Computed values

AlNaTe₂ (I4̄2d) by PBEsol -> theoretical minimum direct band gap 2.155 eV
Rb₃KCl₄F₄ (Amm2) by M08-HX -> theoretical minimum direct band gap 7.843 eV
15R-ZnS, -1.5% uniaxial strain along [1-100] by HSE06 -> theoretical minimum direct band gap 3.397 eV; vs experiment: unstrained ZnS (β, F-43m): band gap = 3.6 eV (0 K)
NaAuF6 (R-3) by HSE06 -> theoretical minimum direct band gap 4.431 eV
TaKO₃ (Pm3̄m), started as Pm-3m by HSE06 -> theoretical minimum direct band gap 3.653 eV; vs experiment: smallest direct gap = 4.35 eV (single crystal, spectroscopic ellipsometry)
Mg₂BaAs₂O₈ (R3̄) by HSE06 -> theoretical minimum direct band gap 5.759 eV
AlAgS₂ (P3m1), +2.25% shear strain between [0001] and [11-20] by DSH -> theoretical minimum direct band gap 3.064 eV; vs experiment: unstrained AlAgS2 (chalcopyrite, I-42d): band gap = 3.13 eV
Al₃GaP₃Sb (Cm), -2% uniaxial strain along [010] by PBEsol (remark: doubtful: the gap is so narrow that the bands may be crossed or inverted) -> theoretical minimum direct band gap 0.117 eV
KYNa₂I₅Br (P1), on the lattice of Na2YAgI5Br by revM06 -> theoretical minimum direct band gap 6.194 eV
Au₂MgF₈ (C2/m), -4.5% biaxial strain in the (001) plane by LDA -> theoretical minimum direct band gap 1.679 eV
Pb3GeS3Se (Pmmm), on the lattice of SnPb3S3Se by HSEsol -> theoretical minimum direct band gap 0.331 eV
LiCaP (P-6m2), on the lattice of LiSrP by r²SCAN -> theoretical minimum direct band gap 1.650 eV
Zn₂HgMgS₄ (R3m), +2.4% biaxial strain in the (0001) plane by r²SCAN -> theoretical minimum direct band gap 1.339 eV
SrY2F8 (C2/m), -0.5% uniaxial strain along [001] by LDA (VWN) -> theoretical minimum direct band gap 6.998 eV
InGeTe₃ (P3̄1m) by HSE06+D3(BJ) -> theoretical minimum direct band gap 0.922 eV
K₂H₂S (C2/c) by evGW0@r2SCAN -> theoretical minimum direct band gap 6.499 eV
Ba₄AsTe₂I (I4/mmm) by PBE0+SOC -> theoretical minimum direct band gap 2.025 eV
NaKTeBr₄Cl₂ (C2) by HLE16 -> theoretical minimum direct band gap 2.970 eV
HgAg₂GeS₄ (I4̄2m), -1% biaxial strain in the (001) plane by GLLB-SC -> theoretical minimum direct band gap 1.123 eV
Ba₄Ge₃O₁₀ (I4/mmm) by r²SCAN -> theoretical minimum direct band gap 1.312 eV
BiIn₂RbI₆ (R3) by vdW-DF3-opt2 -> theoretical minimum direct band gap 1.716 eV
Sc2Te3 (R-3c) by TPSSh -> theoretical minimum direct band gap 1.020 eV
GaSnAgF₆ (P312), at 15 GPa by HSE06 -> theoretical minimum direct band gap 3.574 eV
KCsSe (F4̄3m) by r2SCANh -> theoretical minimum direct band gap 3.117 eV